DFT results

[HSE06 hybrid DFT] Pb2HgSn3Se6 (space group C2/m), -3% uniaxial strain along [010]: calculated smallest direct gap = 0.720 eV
[r²SCAN0+SOC] rhombohedral Sb2Te3 (space group R-3m), +1.6% [1-100] uniaxial strain: calculated smallest direct gap = 0.488 eV
[HSE06 hybrid DFT] Zn2GeSiN4 (space group I-4), (001) in-plane biaxial strain of -3%, no out-of-plane cell relaxation: calculated smallest direct gap = 4.509 eV
[HSE06 hybrid DFT] RuAsTe (space group P2_1/c), under +1.8% shear between [100] and [010]: calculated smallest direct gap = 1.901 eV, energy relative to the unstrained cell = 2.179 meV/atom, shear stress = 1.993 GPa
[HSE06 hybrid DFT] Mg3CdHg2Se6 (space group C2/m): calculated smallest direct gap = 2.198 eV
[r²SCAN+D3(BJ)] Zr2Sn3S7Se3 (space group P3m1): calculated smallest direct gap = 1.531 eV
[r²SCANh] Sr2ScO3Cl (space group P4/nmm), +3% uniaxial strain along [110], other dimensions held: calculated smallest direct gap = 5.471 eV
[DFT (PBEsol)] TaNO (space group C2/m): calculated smallest direct gap = 2.447 eV [experiment: smallest direct gap = 2.59 eV (powder, optical)]
[revPBE0] ordered Ge0.25Si0.75 (space group P-4m2), under 2 GPa: calculated smallest direct gap = 1.896 eV
[ωB97X] MgTa2O6 (space group C2/m): calculated smallest direct gap = 11.47 eV [experiment: MgTa2O6 (P42/mnm): band gap = 4.28 eV (absorption edge in optical transmission)]
[HSE06 hybrid DFT] Al3NP2 (space group P6_3mc): calculated smallest direct gap = 0.921 eV
[HSE06 hybrid DFT] Li4AgNI2 (space group Immm): calculated smallest direct gap = 2.790 eV
[DFT-LDA] MgGa2HfO6 (space group R3), +2.4% [11-20] uniaxial strain: calculated smallest direct gap = 3.583 eV
[HSE06 hybrid DFT] AuIn5S4Se4 (space group P-42m): calculated smallest direct gap = 1.090 eV
[r²SCAN+D3(BJ)] ZnAsSe2S (space group P-1), with the lattice vectors of ZnPSe2S: calculated smallest direct gap = 1.413 eV
[evGW@r²SCAN] Ba2SiGeO6 (space group P2_1): calculated smallest direct gap = 7.364 eV
[ωB97X] Al3P2As (space group P3m1), +0.75% biaxial strain in the (0001) plane: calculated smallest direct gap = 7.679 eV
[evGW0@PBEsol] Cs2K2Mg4SbP3 (space group I4mm), with the lattice vectors of Cs2K2Mg4SbAs3: calculated smallest direct gap = 1.879 eV
[HSE06 hybrid DFT] Rb4MgP2 (space group R-3m): calculated smallest direct gap = 1.195 eV, hole mass (harmonic mean over directions) = 2.228 m_e, shear modulus (Hill average) = 6.67 GPa, Young's modulus (Hill average) = 17.36 GPa, elastic constant C11 = 25.42 GPa, elastic constant C12 = 9.56 GPa
[HSE06 hybrid DFT] CaGaPO (space group P3m1): calculated smallest direct gap = 3.278 eV
[PBEsol+D3(BJ)] AgAl3As2Te2 (space group P-4m2), (100)-plane biaxial strain: -1.6%: calculated smallest direct gap = 0.574 eV
[AM05] cubic antiperovskite Ca3NSb, under 1.5 GPa: calculated smallest direct gap = 0.248 eV
[r²SCAN+rVV10] wurtzite BeSe (space group P6_3mc): calculated smallest direct gap = 4.588 eV [experiment: BeSe (zincblende, F-43m): smallest direct gap = 5.5 eV (direct gap at zone centre)]
[r²SCAN+rVV10] Ba4Zr3PbO12 (space group Im-3m), +0.8% uniaxial strain along [111]: calculated smallest direct gap = 2.921 eV
[HSE06+D3(BJ)] Ca3Sb2S4Te2 (space group R-3m), +1.5% biaxial strain in the (0001) plane: calculated smallest direct gap = 1.237 eV, energy relative to the unstrained cell = 3.624 meV/atom, mean in-plane stress, positive in tension = 1.535 GPa
[HSE06 hybrid DFT] Ca3MgF8 (space group Immm): calculated smallest direct gap = 8.925 eV
[DFT (PBEsol)] SbAlF6 (space group R-3), with the lattice vectors of IrAlF6: calculated smallest direct gap = 4.215 eV
[r²SCAN0] Zn3Pb3Se5Te (space group P3m1): calculated smallest direct gap = 2.444 eV
[evGW@r²SCAN] ScAl5N6 (space group P-4m2), +1.6% biaxial strain in the (110) plane: calculated smallest direct gap = 4.597 eV
[SCAN] Ag2BiGaSe4 (space group I-4): calculated smallest direct gap = 1.694 eV
[DD-r²SCANH] SrMg2PAs (space group P3m1), with the lattice vectors of CaMg2PAs: calculated smallest direct gap = 3.173 eV
[HSE06 hybrid DFT] BaAs (space group P-6m2), with the lattice vectors of BaSb: calculated smallest direct gap = 1.076 eV